1. AlN (P-6m2): rev-vdW-DF2 mean atomic volume 12.0 Å³/atom [experimental value: AlN (P63mc): volume 10.43 Å³/atom (diffraction)]